Calculated properties

Compound, Space group, Theory, Static relative permittivity, experiment
PtO2, P63mc, r2SCAN and r2SCAN+rVV10, 9.9, -
trigonal FeGa₂S₄, -, r2SCAN+rVV10 and PBEsol+U, 9.6, -
Cs2Co3S4, Ibam, r2SCAN and HSE06, 8.3, -
Y₃PO₃, "C2/m, #12", r²SCAN, 25.1, -
GeO₂, "Cc, #9", r²SCAN, 5.0, "GeO2 (P42/mnm): static permittivity = 14.5 (single crystal, in the basal plane, infrared reflectance)"
ZnGa₂Te₂Se₂, "P1, #1", r2SCAN and r2SCAN+rVV10, 10.9, -
Na₃Sr(CO₃)(PO₄), "P2₁, #4", r²SCAN, 9.1, -
full-Heusler Fe₂TaAl, "Fm3̄m, #225", r²SCAN, 48.8, -
BaAuSF, "Cmme, #67", r²SCAN, 10.9, -
Sr₆Se₅, "C2/m, #12", r2SCAN and r2SCAN+rVV10, 12.6, -
Ba₃MgSi₂O₈, "P3̄, #147", r²SCAN, 19.1, -
ordered Cd₀.₅Zn₀.₅S, "Cm, #8", r²SCAN, 9.0, -
Y₃CuSiS₇, "P6₃, #173", r²SCAN, 15.3, -
Ba₃Te₂S, "P3̄m1, #164", r2SCAN and r2SCAN+rVV10, 12.0, -
YCuS2, Pnma, r²SCAN, 14.4, -
HgAsP, R3m, r2SCAN and r2SCAN+rVV10, 13.5, -
AgAlSiSe₄, "I4̄, #82", r2SCAN and r2SCAN+rVV10, 8.6, -
BaCaFeN2, C2/m, r2SCAN and HSE06, 13.7, -
AuI, "P4₂/ncm, #138", r2SCAN and r2SCAN+rVV10, 7.6, -
BaAgAuSnSe₄, "C2, #5", r2SCAN and r2SCAN+rVV10, 12.4, -
Ca₂ZrTiSi₂O₁₀, "P1̄, #2", r²SCAN, 19.2, -
SiTe, "Cmc2₁, #36", r2SCAN and r2SCAN+rVV10, 13.0, -
YPSe₂S₂, "P1̄, #2", r2SCAN and r2SCAN+rVV10, 8.2, -
HgBeTe₂, "Pna2₁, #33", r2SCAN and r2SCAN+rVV10, 13.6, -